Computed values

Crystal & Space group & System & Functional & Remark & Result & experiment \\
\hline
Se & P3$_{1}$21, no. 152 & neutral monovacancy (Va$_\text{Se}$), 27-atom supercell & PBE+D3(BJ) & doubtful: the moment doesn't fit the electron count, so bands are partly filled on this k-mesh & theoretical E$_{gap}$ (HOMO-LUMO) 0.000 eV & - \\
marcasite-type OsSb$_{2}$ & - & - & LDA & - & average volume per atom 21 Å³/atom & volume 21.24 Å³/atom (298 K, diffraction) \\
open-framework Si (Si24) & - & - & PBEsol & - & theoretical bandgap energy 0.4 eV & band gap 1.3 eV (orthorhombic o-Si24 (CAS zeolite type), quasidirect, approximate) \\
C$_{3}$Hf$_{2}$NZr$_{2}$ & R$\bar{3}$m, no. 166 & substitutional lead on the hafnium site (Pb$_\text{Hf}$), 1/8 substitution & r²SCAN & - & cell parameter a 3.311 Å; unit-cell edge length c 32.47 Å; average bond length at the dopant site (6 nearest neighbors) 2.464 Å; change in cell volume per atom 2.251 % & - \\